First-principles data

At the PET-OMat-S (machine-learned potential) level, Cd3S2Se (space group No. 119) shows a formation energy of -0.64 eV/atom. According to SevenNet-0 (machine-learned potential), Ti2RuBa3O9 (space group No. 123) has a formation energy of -2.68 eV/atom. According to DFT (PBE), ordered Mg0.75Zn0.25O (space group No. 65) has a formation energy of -2.23 eV/atom. At the MACE-MPA-0 (machine-learned potential) level, rock salt SrO (space group No. 225) shows a formation energy of -2.86 eV/atom. When it is measured, the formation enthalpy is -592 kJ/mol (298 K, Kubaschewski thermochemical tables). At the DFT (PBE) level, LuS (space group No. 216) shows a formation energy of -1.53 eV/atom. When LuS (Fm-3m) is measured, the formation enthalpy is -416.6 kJ/mol (powder, 298 K, Knudsen effusion mass spectrometry with Gibbs-Duhem integration). At the DFT (PBEsol) level, TiCo6Al6 (space group P6/mmm) shows a formation energy of -0.40 eV/atom. According to RPBE, FeBi2ScO6 (space group No. 146) (remark: doubtful: it includes the strain energy of another functional's geometry) has a formation energy of -1.64 eV/atom. According to DFT (PBEsol), SbAgSn2Al2 (space group No. 187) (remark: doubtful: it includes the strain energy of another functional's geometry) has a formation energy of 0.15 eV/atom. At the DFT (PBE) level, Nb2LaKO6 (space group No. 123) shows a formation energy of -2.77 eV/atom. According to DFT (r2SCAN), TiSiGe (space group No. 62) has a formation energy of -0.26 eV/atom. According to DFT (r2SCAN), CuGa5Se8 (space group F-43m) has a formation energy of -0.53 eV/atom. At the RPBE level, ordered Hf0.25Zr0.25Ti0.5S2 (space group No. 21) (remark: doubtful: it includes the strain energy of another functional's geometry) shows a formation energy of -1.21 eV/atom.